InNi4Sb [P-6m2], neutral In antisite on the Sb site, 36-atom cell, chemical potentials of the pure elements | PET-OMat-S (machine-learned potential) | E_f: 0.21 eV
Nb2Zr2Sr3O12 [R-3m] | SevenNet-l3i5 (machine-learned potential) | volume: 14.6 Å3/atom
BiIn2SbTe6 [Cm] | PET-OMat-S+D3(BJ) (machine-learned potential) | volume: 31.1 Å3/atom
delta-gallium selenide [P63mc], two-dimensional crystal, 4L | PBE+D3 | theoretical direct gap E_g,dir: 1.212 eV [measured: GaSe (P63mc): band gap = 3.0 eV (film, 2 layers, 77 K, scanning tunnelling spectroscopy)]
SnSi3CGe3 [Cm] | SevenNet-0 (machine-learned potential) | frequency of the lowest Γ-point optical mode (negative values denote imaginary frequencies): 76.53 1/cm
tantalum disulfide (TaS2), neutral S antisite on the Ta site in a sheet, 36-atom cell, Ta-rich growth conditions | SevenNet-l3i5 (machine-learned potential) | E_f: 6.19 eV
HgMg5STe2Se3 [Cm] | HSE06@PBE | theoretical energy band gap: 2.24 eV
GaIn2As2Sb [Imm2], (100) facet, 8.6 Å thick | r2SCAN | average nearest-neighbor distance: 2.548 angstrom | film thickness measured between the outermost atomic centers: 7.240 angstrom | minimum atomic pair distance r_min: 2.422 angstrom
ordered Ga0.5Al0.5N [Pmn21], (100) facet, 4.8 Å thick | PBE | ionization potential (IP): 5.45 eV
potassium tetrafluoroiodate (KIF4) [Fmmm], I-site Te, 1-in-4 replacement | PBE0@PBE | theoretical largest spacing between adjacent energy levels near the Fermi level: 3.178 eV | theoretical highest occupied to lowest unoccupied eigenvalue gap: 3.178 eV | net spin magnetization integrated over the cell: 1 μB | maximum site-projected spin moment: 0.385 μB
Ge2N2O [Cmc21] | PBEsol | lattice constant a: 9.374 angstrom | cell parameter along the b axis: 5.795 angstrom | c lattice constant: 5.143 angstrom | mass per unit volume: 4.500 g/cc | average nearest-neighbor distance: 1.805 angstrom | minimum atomic pair distance r_min: 1.782 angstrom [measured: a = 9.312, b = 5.755, c = 5.105 Å (time-of-flight neutron diffraction, on the paper's own axes)]
C49 TiSi2 [Cmcm], (001) surface, 5.3 Å film | LDA | DOS within ~0.2 eV of E_F: 0.454 states/eV per atom